First-principles data

La6Co2Ni [P-31m] was studied in DFT-PBEsol, where its elastic tensor component C$_{33}$ equals 36.02 GPa, its elastic tensor component C$_{44}$ equals 8.20 GPa, its Poisson's ratio (Voigt–Reuss–Hill average) equals 0.300, its isotropic aggregate V$_{P}$ equals 2.435 km/s, its transverse sound velocity v$_{t}$ of the polycrystalline aggregate equals 1.301 km/s and its Debye temperature from elastic wave velocities equals 140.5 K. Within DFT-HSE06, Cd3 S6 Te2 Zn5 [P3m1, No. 156] (+1.6% (0001) biaxial strain) is found to have a volume per atom of 24.7 Å3/atom. Within HSE06+D3, O2 S2 Sb4 Se1 Te1 [P1, No. 1] is found to have a volume per atom of 24.0 Å3/atom. Within DFT-HSE06, Cd1 S3 Se3 Sn3 Zn2 [Cm, No. 8] is found to have a density of 4.695 g/cm³, a mean NN distance of 2.521 Å, a lattice parameter along the a axis of 15.16 Å, a b-axis length of 4.104 Å, a unit-cell edge length c of 10.61 Å and a β angle of the conventional unit cell of 92.41 degrees. Within GFN1-xTB (tight binding), B4NP2As [Pm] is found to have a volume per atom of 10.7 Å3/atom. Within DFT-PBEsol, C1 Na1 [Immm, No. 71] is found to have a volume per atom of 17.4 Å3/atom. In the lab, it shows a volume of 18.05 Å³/atom (diffraction). Within PET-OMAD-S (machine-learned potential), Hf1 N3 Sc2 [P-3m1, No. 164] (remark: without LO-TO splitting) is found to have a highest optical phonon frequency at Γ of 571 1/cm. Within DFT-r2SCAN, FeZn13 [C2/m] (+2.4% biaxial strain in the (001) plane) is found to have a lattice parameter along the a axis of 10.86 Å, a b-axis length of 7.664 Å, a unit-cell edge length c of 4.910 Å, a density of 7.504 g/cm³, a mean NN distance of 2.532 Å and a minimum distance from Zn to its nearest neighbors of 2.455 Å. Experimentally, FeZn13 (C2/m) has a = 13.424, b = 7.608, c = 5.061 Å (on the paper's own axes). Experimentally, unstrained FeZn13 (monoclinic, C2/m) has a density of 7.18 g/cm³. Within DFT-r2SCAN, Cd1 S1 Se1 Zn1 [P2/m, No. 10] is found to have a computed E$_{gap}$ of 0.00 eV. When Cd0.5Zn0.5S0.5Se0.5 (wurtzite, P63mc) is measured, the band gap is 2.45 eV (film, 300 K, optical transmission). Hf1 Rh6 Ti1 [P4/mmm, No. 123] ((001) plane strained biaxially by +2.4%, remaining dimensions unchanged) was studied in DFT-PBEsol, where its density of electronic states g(E) within roughly 0.2 eV on either side of the Fermi level equals 0.989 states/eV per atom, its total energy per atom referenced to zero strain equals 27.12 meV/atom and its ⟨σ$_{∥}$⟩ (tension positive) equals 11.86 GPa. Au4 In1 Sb3 [Cmmm, No. 65] was studied in BEEF-vdW, where its volume per atom equals 24.7 Å3/atom. Ag5 Mg1 Sr1 [I-4m2, No. 119] was studied in DFT-r2SCAN, where its lattice parameter along the a axis equals 7.265 Å, its unit-cell edge length c equals 5.485 Å, its density equals 7.472 g/cm³, its mean NN distance equals 2.842 Å, its minimum distance from Mg to its nearest neighbors equals 2.743 Å and its maximum first-shell bond length around magnesium equals 2.968 Å. Within PET-OMat-S (machine-learned potential), Pt1 Rh5 Ta1 Ti1 [Pmm2, No. 25] is found to have a volume per atom of 14.7 Å3/atom. Ba1 Hf1 S4 Sr1 [Cmmm, No. 65] was studied in AK13 (remark: doubtful), where its effective mass of electrons equals 0.35 m₀. Within DFT-r2SCAN, Pt7Cu [Fm-3m] (-1% uniaxial strain along [111]) is found to have a volume per atom of 14.9 Å3/atom. In the lab, unstrained Pt7Cu (Fm-3m) shows a volume of 14.77 Å³/atom (diffraction). Al5 Ga1 P6 [P31m, No. 157] was studied in SevenNet-l3i5 (machine-learned potential), where its volume per atom equals 20.9 Å3/atom. Ga1 La1 Ni2 [P6$_{3}$/mmc, No. 194] was studied in SevenNet-l3i5 (machine-learned potential), where its elastic tensor component C$_{44}$ equals 20.96 GPa, its Poisson's ratio (Voigt–Reuss–Hill average) equals 0.352, its isotropic aggregate V$_{P}$ equals 4.135 km/s, its transverse sound velocity v$_{t}$ of the polycrystalline aggregate equals 1.977 km/s and its Debye temperature from elastic wave velocities equals 251.0 K. Within DFT-PBEsol, Mn1 N2 O2 [P-3m1, No. 164] is found to have a maximum local spin moment of 2.845 μ_B. Within PET-OMAD-S (machine-learned potential), Mg1 S2 Sn1 [P4/nmm, No. 129] (remark: doubtful: it relaxed to a cell whose proportions differ from the given one's by over 8%) is found to have an E$_{f}$ of -0.93 eV per atom. K1 O6 Os1 W1 [P312, No. 149] was studied in DFT-PBEsol (remark: doubtful: two programs disagree under PBEsol), where its net magnetic moment μ equals 0.33 μB/atom. Ag3 Au8 [C2/m, No. 12] (+1.5% (001) biaxial strain) was studied in vdW-DF-cx, where its volume per atom equals 17.2 Å3/atom. Al4 Co1 Pt1 Rh2 [R-3m, No. 166] (+2% (0001) biaxial strain) was studied in DFT-PBEsol, where its computed E$_{gap}$ equals 0.00 eV. Within DFT-r2SCAN, F6 Rb3 Sb1 [R3, No. 146] (remark: doubtful) is found to have an effective mass of electrons of 2.05 m₀. Pb2 S7 Se1 Sn4 Zn2 [P1, No. 1] was studied in DFT-PBEsol, where its hole eff. mass (directional harmonic avg.) equals 0.365 m₀.